Simulation summary

LDA predicts that Co₂NiPtSi₄ (Pmm2, No. 25) (superlattice period 1 + 1) (remark: doubtful: it includes the strain energy of another functional's geometry) has a ΔEf of -0.55 eV atom⁻¹.
r²SCAN+D3(BJ) gives NaLiClI (R3m) (remark: doubtful: it includes the strain energy of another functional's geometry) a ΔEf of -1.83 eV atom⁻¹.
r²SCAN+rVV10 gives ordered Sn₀.₅Ge₀.₅Se₀.₅S₀.₅ (Pm, No. 6) a ΔEf of -0.39 eV atom⁻¹.
LDA gives Cu₂NiSn (Cmcm, No. 63) a ΔEf of -0.01 eV atom⁻¹. As measured, Cu2NiSn (alloy, Fm-3m) has a formation enthalpy of -56.39 kJ/mol (298 K, tin solution drop calorimetry).
PET-OMat-S (machine-learned potential) predicts that ordered MnAs₀.₅P₀.₅ (Pmc2₁, No. 26) (superlattice period 3 + 3) has a ΔEf of -0.48 eV atom⁻¹.
PBEsol predicts that ScAlO3 (Pm-3m) has a ΔEf of -2.99 eV atom⁻¹.
PBE gives HfFeNi (Imma, No. 74) (superlattice period 1 + 1) a ΔEf of -0.36 eV atom⁻¹.
PBEsol gives CdSnNP (P3m1, No. 156) a ΔEf of 0.32 eV atom⁻¹.
r2SCAN gives ordered Hf₁.₅Zr₁.₅CN (Pm, No. 6) (superlattice period 1 + 1) (remark: doubtful: it includes the strain energy of another functional's geometry) a ΔEf of -1.25 eV atom⁻¹.
PET-OMat-S (machine-learned potential) gives Cs₂Se (Fm3̄m, No. 225) a ΔEf of -1.09 eV atom⁻¹.
PBEsol predicts that ordered Cd₀.₅Zn₀.₅Te₀.₅Se₀.₅ (R3m, No. 160) has a ΔEf of -0.49 eV atom⁻¹.
LDA gives TaWCN (P3m1, No. 156) (superlattice period 3 + 3) a ΔEf of -0.19 eV atom⁻¹.
PBE+D3(BJ) gives ordered SbTa₀.₅Nb₀.₅C₂ (P3m1, No. 156) (superlattice period 2 + 2) a ΔEf of 0.70 eV atom⁻¹.
MACE-MPA-0 (machine-learned potential) gives ZnHfO₃ (R3̄c, No. 167) a ΔEf of -2.80 eV atom⁻¹.
PET-MAD-S 1.6 (machine-learned potential) gives ordered Cd₀.₇₅Zn₀.₂₅S₀.₅Se₀.₅ (Pm, No. 6) a ΔEf of -0.80 eV atom⁻¹.
SevenNet-0 (machine-learned potential) predicts that AgAuTl₂O₄ (P6̄m2, No. 187) has a ΔEf of -0.50 eV atom⁻¹.
r2SCAN predicts that TaNbCN (P3m1, No. 156) (superlattice period 2 + 2) (remark: doubtful: it includes the strain energy of another functional's geometry) has a ΔEf of -0.96 eV atom⁻¹.
PBE gives ordered Cd₀.₅Hg₀.₅S₀.₅Se₀.₅ (R3m, No. 160) a ΔEf of -0.41 eV atom⁻¹.
PBE gives ordered Hf₀.₅Ti₀.₅VSi₄ (Amm2, No. 38) (remark: doubtful: it includes the strain energy of another functional's geometry) a ΔEf of -0.39 eV atom⁻¹.
r²SCAN+D3(BJ) gives a freestanding sheet of AuInSe₂ (remark: doubtful: it includes the strain energy of another functional's geometry) a ΔEf of -0.24 eV atom⁻¹.
MS2 gives ordered Hg₀.₅Zn₀.₅Se (R3m, No. 160) (remark: doubtful: it includes the strain energy of another functional's geometry) a ΔEf of -0.39 eV atom⁻¹.
optB86b-vdW predicts that PdRuCo8 (P2/c) (2 + 2 superlattice) (remark: doubtful: it includes the strain energy of another functional's geometry) has a ΔEf of 0.12 eV atom⁻¹.
PBE gives ordered Ta₀.₅Nb₁.₅BiP (Pmm2, No. 25) (remark: doubtful: it includes the strain energy of another functional's geometry) a ΔEf of -0.15 eV atom⁻¹.
PET-OMat-S (machine-learned potential) predicts that A15 Mo₃Ge has a ΔEf of -0.16 eV atom⁻¹. As measured, Mo3Ge (Pm-3n) has a formation enthalpy of -21 kJ/mol.
PBE gives Mn₂CuCoSnGe (P6̄m2, No. 187) (superlattice period 1 + 1) a ΔEf of 0.02 eV atom⁻¹.
BLYP gives CsCaCl₃ (P6₃/mmc, No. 194) (remark: doubtful: it includes the strain energy of another functional's geometry) a ΔEf of -2.54 eV atom⁻¹.
MACE-MPA-0 (machine-learned potential) gives YNiCo (Imma, No. 74) a ΔEf of -0.28 eV atom⁻¹.
PBEsol+D3(BJ) gives a sheet of InGaTe2 (remark: doubtful: it includes the strain energy of another functional's geometry) a ΔEf of -0.09 eV atom⁻¹.
PBE predicts that CdNiS₂ (P3m1, No. 156) has a ΔEf of -0.33 eV atom⁻¹.
r2SCAN gives vacancy-ordered double perovskite Cs₂SnCl₆ (remark: doubtful: it includes the strain energy of another functional's geometry) a ΔEf of -1.80 eV atom⁻¹.
PBE gives Co2PdPtNi2 (P3m1) (1 + 1 superlattice) (remark: doubtful: it includes the strain energy of another functional's geometry) a ΔEf of 0.06 eV atom⁻¹.
PBE predicts that V2GaN (P63/mmc) has a ΔEf of -0.79 eV atom⁻¹.